Simulation summary

formula	space group	system	theory	remark	result	experiment
Mg₃Si₂	P4₃2₁2, no. 96	-	HSE	-	density of states within about 0.4 eV of the Fermi energy 0.232 states/eV per atom	-
double perovskite Sr₂CaMoO₆	-	tantalum on the molybdenum site, substitution level 1/4	HSE	-	calculated largest energy gap near the Fermi level 3.060 eV; calculated energy gap between occupied and unoccupied states 0.732 eV; cell spin magnetic moment 1 μ_B; maximum local spin moment 0.258 μ_B	undoped Sr2CaMoO6 (P21/c): band gap = 2.7 eV (powder, diffuse reflectance)
YMnNiGe2	I-4m2	-	r²SCAN	-	a 4.026 Å; lattice constant c 10.44 Å; calculated density 6.822 g/cm3; nearest-neighbor distance averaged over all atoms 2.569 Å; minimum interatomic distance 2.435 Å	-
V5Ru6Si	Cmmm	(010) surface, 19.0 Å film	HSE	-	calculated energy gap 0.00 eV	-
Sn5Si2Ge7	R3m	neutral H interstitial, 42-atom cell, from the pure elements	GGA-PBEsol	-	formation enthalpy 1.00 eV	-
(010) Ti₃Ru₃Ni₂Al₂ surface	Amm2, no. 38	film thickness 8.3 Å	r²SCAN	-	work function φ 4.60 eV	-
orthorhombic barium disilicide	Pnma, no. 62	gold on the silicon site (site 1 of 3), substitution level 1/32	EV93	-	cell spin magnetic moment 1.012 μ_B; maximum local spin moment 0.069 μ_B	-
(010) Hf₃Ti₂TaN₆ surface	C2/m, no. 12	film thickness 9.3 Å	r²SCAN	-	nearest-neighbor distance averaged over all atoms 2.110 Å; film thickness measured between the outermost atomic centers 7.706 Å; minimum interatomic distance 2.024 Å	-
Cr3Ir	Pm-3n	Ta substituting for Cr, 1 in 24	MS-B86bl	doubtful: it includes the strain energy of another functional's geometry	substitution energy -0.33 eV	-
Sc₄Pt₂Zn	R3̄m, no. 166	magnesium on the scandium site (11-fold site), substitution level 1/16	PET-OMAD-S (machine-learned potential)	-	substitution energy 0.25 eV	-
HfIn7Bi8	C2	close pair	HSE12	doubtful: it includes the strain energy of another functional's geometry	pair association energy (negative favors association) 0.455 eV	-
(100) CaBe₂N₂ surface	I4/mcm, no. 140	film thickness 11.1 Å	HSE	-	E_vac − E_VBM 5.78 eV	-
TaCu₂Al	P4mm, no. 99	-	WC	-	density of states within about 0.2 eV of the Fermi energy 0.364 states/eV per atom; mean magnitude of the group velocity on the Fermi surface 5.941 10⁵ m/s	-
HgAsP	-	(112̄0)-oriented film, around 9 Å in thickness, indices relative to the ordered structure's axes, outermost P exchanged for N	GGA-PBEsol	-	nearest-neighbor distance averaged over all atoms 2.329 Å; distance between the outermost atomic planes 7.238 Å; substituent–host nearest-neighbor distance in the film 1.737 Å	-
LaHCl₂	R3m, no. 160	2D form, number of layers: 1	r²SCAN+D3(BJ)-ATM+SOC	-	calculated min. direct gap 4.846 eV	-
In3GaP2Sb2	R3m	(11-20) surface, 10.8 Å film	vdW-DF2	-	E_vac − E_VBM 5.10 eV	-
ordered Mg₀.₂₅Cd₀.₁₂₅Zn₀.₆₂₅O	R3m, no. 160	neutral magnesium-on-zinc antisite (site 2 of 5), 48-site supercell, all Δμ = 0 relative to the elemental phases	BEEF-vdW	doubtful: it includes the strain energy of another functional's geometry	formation enthalpy -2.50 eV	-
Mg2Rh	Cmcm	(001) surface, 13.4 Å film	HSE	doubtful: it includes the strain energy of another functional's geometry	E_surf 0.84 J/m^2	-
(100) RuRh₂Pt surface	I4/mmm, no. 139	film thickness 9.5 Å	DFT-LDA	doubtful: it includes the strain energy of another functional's geometry	E_surf 3.22 J/m^2	-
ZrCoZn	P-62m	(10-10) surface, 17.6 Å film	HSE	-	density of states within about 0.2 eV of the Fermi energy 0.516 states/eV per atom	-
half-Heusler TiPtGe	F-43m	-	HISS	-	calculated energy gap 1.73 eV	-
(010) ordered Cs₀.₇₅Na₀.₂₅Te surface	Immm, no. 71	film thickness 9.7 Å	r²SCAN	-	nearest-neighbor distance averaged over all atoms 3.202 Å; film thickness measured between the outermost atomic centers 9.244 Å; minimum interatomic distance 2.746 Å	-
Rh₂NiAl₄	R3̄m, no. 166	-	r²SCAN+rVV10	-	E_form -0.85 eV per atom	-
(101̄0) Sc₈Te surface	P6̄2m, no. 189	film thickness 21.7 Å	HSE	-	calculated energy gap 0.00 eV	-
(100) BaAg₂Ge₂ surface	I4/mmm, no. 139	film thickness 4.6 Å	HSE	doubtful: it includes the strain energy of another functional's geometry	E_surf 0.78 J/m^2	-
LaRuSn3	I4mm	-	OFR2	-	density of states within about 0.4 eV of the Fermi energy 0.454 states/eV per atom	-
YV₆Sn₆	P6/mmm, no. 191	bismuth on the tin site (6-fold site), substitution level 1/18	DFT-LDA	-	density of states within about 0.4 eV of the Fermi energy 0.692 states/eV per atom	-
TaRu3	-	(0001) film, about 9 Å thick, with Rh for the outermost Ru	r²SCAN	-	density of states within about 0.2 eV of the Fermi energy 0.948 states/eV per atom	-
CoAg₂Cu	Pmm2, no. 25	-	PET-OMat-S (machine-learned potential)	-	isotropic shear modulus μ (Hill approximation) 31.51 GPa; Young's modulus (Voigt–Reuss–Hill average) 86.47 GPa; VRH Poisson's ratio 0.372	-
Nb5Au2	I4/mmm	neutral Au vacancy, 35-atom cell, Nb-rich	GGA-PBEsol	-	formation enthalpy 1.33 eV	-
(110) LaZnAl surface	C2/m, no. 12	film thickness 7.9 Å	r²SCAN	-	nearest-neighbor distance averaged over all atoms 2.714 Å; film thickness measured between the outermost atomic centers 6.453 Å; minimum interatomic distance 2.490 Å	-
thulium (Tm)	-	(001)-oriented film, ~8 Å thick, outermost Tm replaced by La	PBEsol+U	doubtful	magnetic moment 0.63 μB per atom	-